Calculated properties

We ran DFT (PBEsol) on La2Ni2Br (Ama2) and found that its net magnetization is 0.00 Bohr magnetons per atom. We ran HSE06 hybrid DFT on Li2CuGaSb2 (P-4m2) and found that its net magnetization is 0.00 Bohr magnetons per atom. We ran G0W0 from r2SCAN, before the exciton on Na2SrSnSe4 (Fmm2) and found that its one-shot GW bandgap before subtracting the exciton binding energy is 3.01 eV. We ran r2SCAN+rVV10 on BaAuSb (P-6m2) and found that its volume is 30.8 Å3/atom. In experiments on BaAuSb (P63/mmc), the volume is 30.26 Å³/atom (293 K, diffraction). We ran DD-r2SCANH with spin-orbit coupling on SrSiO2(OH)2 (Fdd2) and found that its Eg^dir − Eg (DD-r2SCANH) is 0.00 eV. When La3CuSnSe7 (P63) is calculated with r2SCAN meta-GGA (remark: without LO-TO splitting), the ω_max(Γ) is 260 cm⁻¹. We ran optB86b-vdW on NaTaNbSe4 (P3m1) and found that its theoretical density is 6.68 g/cm^3, its formation energy with respect to competing phases is 53 meV/atom and its DOS(EF) is 0.52 per eV per atom. When LiRu2B2 (P4/mbm) is calculated with PBEsol with the coupling to phonons, the electronic heat capacity coefficient γel is 7.92 mJ/(mol K²). We ran r2SCAN meta-GGA on Rb2NaInF6 (Fm-3m) (remark: without LO-TO splitting) and found that its ω_max(Γ) is 514 cm⁻¹. When Zn2AlPS2 (Imm2) is calculated with r2SCAN+rVV10, the electron DOS mass is 0.68 mₑ, the lightest principal electron mass is 0.35 mₑ, the maximum directional electron effective mass is 0.48 mₑ, the splitting between the lowest and next conduction bands at the conduction band minimum is 0.89 eV, the hole density-of-states effective mass is 1.15 mₑ and the mh* along the lightest direction is 0.25 mₑ. We ran HSE06 hybrid DFT on As4S (Pmma) and found that its computed band gap Eg is 1.23 eV. We ran r2SCAN meta-GGA on IrSiAs3 (P21) (remark: without LO-TO splitting) and found that its ω_max(Γ) is 424 cm⁻¹. We ran r2SCAN+rVV10 with independent particles and HSE06's gap, at long wavelengths on Si2Cl3F (Cm) and found that its Δn(ω→0) in the IPA is 0.249 and its static refractive index in the independent-particle approximation is 1.82. When CaBeBr4 (Cmcm) is calculated with rev-vdW-DF2, the theoretical density is 3.55 g/cm^3 and the formation energy with respect to competing phases is 46 meV/atom. When NaMgAs (Pnma) is calculated with HSE06 hybrid DFT, the formation energy from the elements is -0.73 eV atom⁻¹. When MgAuAl (Pnma) is calculated with r2SCAN meta-GGA, the solar absorptance of a flat surface is 28 %, the plasmonic figure of merit −ε′/ε″ at 300 nm is 1.21, the reflectivity R(λ = 300 nm) is 67 % and the visible light transmission (VLT) at 10 nm film thickness is 27 %.